KPb6MoS24 [Pm] by r2SCAN+rVV10 => crystal density 4.34 g/cc, E_hull (compound itself excluded from the hull) 156 meV/atom, cohesive energy of the solid 3.35 eV/atom, electronic density of states at the Fermi level N(EF) 0.22 per eV per atom
Ni5Al3Si5 [R3m] by DFT-r2SCAN => crystal density 5.17 g/cc, cohesive energy of the solid 4.91 eV/atom, electronic density of states at the Fermi level N(EF) 0.157 per eV per atom
CsCu2PaSe4 [C2/m] by DFT-r2SCAN => E_form -1.18 eV/atom
MgCd3S4 [Pm-3m] by r2SCAN+rVV10 => volume 19.5 Å^3/atom
URh6Sn(110) slab [P4/mmm] by DFT-r2SCAN => surface energy per unit area 1.94 J/m2
In2O3 [P-3] by r2SCAN+rVV10 => crystal density 6.61 g/cc, E_hull (compound itself excluded from the hull) 179 meV/atom, cohesive energy of the solid 4.50 eV/atom; vs observed: In2O3 (Ia-3): cohesive energy 4.49 eV per atom; In2O3 (bcc, Ia-3): density 7.18 g/cm³
MgTiRuPt(331) slab [F-43m] by DFT-r2SCAN => surface energy per unit area 2.38 J/m2
YWC2 [Pnma] by DFT-r2SCAN => G 122 GPa, elastic modulus 307 GPa
AgBiS2 [R-3m] by r2SCAN+rVV10 => E_form -0.27 eV/atom; vs observed: AgBiS2 (phase not stated): formation enthalpy -118.6 kJ/mol (298 K, EMF)
La8PtUTa6O32(001) slab [P1] by DFT-r2SCAN => surface energy per unit area 1.05 J/m2
LiNbW3S8 [P63/mmc], face: (0 0 1) by DFT-r2SCAN => average surface energy of the equilibrium crystal shape 0.42 J/m2, flatness of the Wulff polyhedron 6.28, elongation of the crystal's equilibrium form 1, equilibrium morphology sphericity 0.56, E_form (5 nm NP) -0.983 eV/atom
MnNi6Ir [Fm-3m] by DFT-r2SCAN => G 105 GPa, elastic modulus 273 GPa
SrPbIn2Ge8N14(11-20) slab [P3] by DFT-r2SCAN => surface energy per unit area 1.58 J/m2
ScSF [P42/mmc] by DFT-r2SCAN => E_form -3.10 eV/atom
LiSbO3 [R-3] by DFT-r2SCAN => calculated band gap 2.79 eV
Hf2Si3Se [Cmcm] by r2SCAN+rVV10 => volume 17.0 Å^3/atom
BaAg2GeS4 [I-42m] by DFT-r2SCAN => volume 23.7 Å^3/atom; vs observed: volume 23.36 Å³/atom (diffraction)
Nd8BiO4(AsO4)7 [P1] by DFT-HSE06 (remark: 4f levels left out) => calculated band gap 3.95 eV
Ba2Ca2SnTe5 [C2], interstitial H by the study of a defect (r2SCAN, against HSE06's band edges) => defect formation energy for a midgap Fermi level, minimized over the allowed atomic chemical potentials 1.41 eV
LiCaAlN2 [P21/c] by DFT-r2SCAN => E_form -1.20 eV/atom
Th3As5S [Pmmn] by DFT-r2SCAN => bulk elastic modulus 96 GPa
W13Mo3S31 [R3m] by r2SCAN+rVV10 => G 40 GPa, elastic modulus 97 GPa
CsPt8Si8 [P4/m] by DFT-r2SCAN => calculated band gap 0.00 eV
Nb10S18F3 [P3m1] by r2SCAN+rVV10 (remark: the magnetic order is undecided) => magnetic moment per atom 0.03 μB/atom
NbGaSi [Cmcm] by DFT-r2SCAN => E_form -0.48 eV/atom
FeCo3Al2 [P-3m1] by DFT-r2SCAN => E_form -0.41 eV/atom
orthorhombic SrHfO3 [Pnma] by DFT-r2SCAN => crystal density 7.65 g/cc, E_hull (compound itself excluded from the hull) -49 meV/atom, cohesive energy of the solid 7.00 eV/atom; vs observed: density 7.6 g/cm³ (orthorhombic perovskite)
MgSc2HfTe6 [P-31c] by r2SCAN+rVV10 => G 26 GPa, elastic modulus 64 GPa
InAl2F9 [P321] by DFT-HSE06 => calculated band gap 7.86 eV
Er2TiTa2Si4 [Pnma] by DFT-r2SCAN => E_form -0.82 eV/atom
Sr3Bi2Si3S12 [Ia-3d] by r2SCAN+rVV10 => magnetic moment per atom 0.00 μB/atom
BiMnSbS4 [Cmc21] by r2SCAN+rVV10 => crystal density 5.23 g/cc, E_hull (compound itself excluded from the hull) 8 meV/atom, cohesive energy of the solid 3.60 eV/atom